* CdZnS2 (R3m): GGA-PBE atomic volume 23.1 A^3/atom
* AlB3N4 (#115), (110) in-plane biaxial strain of +1.5%: GGA-PBE atomic volume 7.2 A^3/atom
* FeTi2S2Se2 (C2/m), at 20 GPa: GGA-PBE atomic volume 14.3 A^3/atom
* AlInCdO4 (#160), under uniaxial strain of -1.5% in the [0001] direction: MACE-MPA-0 (machine-learned potential) atomic volume 12.6 A^3/atom
* Cu2SrO3 (#65), external pressure of 1.5 GPa: r²SCAN atomic volume 13.0 A^3/atom
* AlGaN2 (#156): DFT-LDA atomic volume 10.6 A^3/atom
* SnNb2Ba3O9 (#123), external pressure of 4 GPa: GGA-PBE atomic volume 13.9 A^3/atom
* MgTiO3 (P4mm): PBE+U atomic volume 13.0 A^3/atom [lab value: MgTiO3 (R-3): volume 10.25 Å³/atom (diffraction)]